iron dichloride (FeCl₂), 2D slab
functional: WC
vacuum work function: 5.4 eV

Mo₂Ta₂O₁₁ (space group #166)
functional: HSE03
calculated band gap E_g: 3.7 eV

MoSi2-type Al₂Os, (001) in-plane biaxial strain of +1.6%
functional: HSE06+D3(BJ)+SOC
calculated minimum direct energy gap: 1.823 eV

VTa₃O₁₀ (space group #6), +2% (001) biaxial strain, out-of-plane dimension fixed
functional: DFT (PBE)
remark: doubtful
electron band mass: 3.80 m_e

BiPS4 (space group Cmcm)
functional: DFT (PBEsol)
volume per atom: 25 Å³/atom
observed: BiPS4 (Ibca): volume 24.13 Å³/atom (diffraction)

Sn₃HfO₈ (space group #121), pressure: 5 GPa
functional: r2SCAN+rVV10
electron band mass: 0.26 m_e

MnLiAgS₂ (space group #119)
functional: DFT-LDA
remark: not the ground state
magnetic moment per atom: 0.8 μ_B/atom

Mn3Sn (space group P63/mmc), spins ferromagnetic
functional: LAK
remark: doubtful
formation energy from the elements: 0.0 eV per atom

boron nitride (BN) (space group #194), (0001) in-plane biaxial strain of +0.5%
functional: DFT-LDA
volume per atom: 9 Å³/atom
observed: unstrained BN (P63/mmc): volume 9.04 Å³/atom (diffraction)

Bi₆LiSe₈ (space group #148)
functional: GFN1-xTB (tight binding)
lowest optical-branch frequency at the BZ center (negative for an imaginary mode): 39.85 1/cm

VSeTe, 2D slab, ε_xx = +3%, other strain components zero, x ∥ shortest lattice vector
functional: DFT (PBE)
E_vac − E_VBM: 5.3 eV

Cd₂AsCl (space group #156), uniaxial strain ∥ [0001]: +2%
functional: PW91
volume per atom: 31 Å³/atom

CaC2-type barium dioxide
functional: DFT (PBEsol)
remark: doubtful
lattice constant c: 6.802 Å
closest interatomic contact involving barium: 2.661 Å
observed: a = 3.802, c = 6.779 Å (diffraction)

cubic perovskite calcium zirconium trioxide
functional: r2SCAN meta-GGA
volume per atom: 14 Å³/atom
observed: volume 12.99 Å³/atom (diffraction)

PbSi₅C₆ (space group #156)
functional: GFN1-xTB (tight binding)
remark: without LO-TO splitting
highest Γ-point phonon frequency: 871 1/cm

Sn₂Ge₂Se₃Te (space group #6), (001) in-plane biaxial strain of +0.75%
functional: rev-vdW-DF2
volume per atom: 27 Å³/atom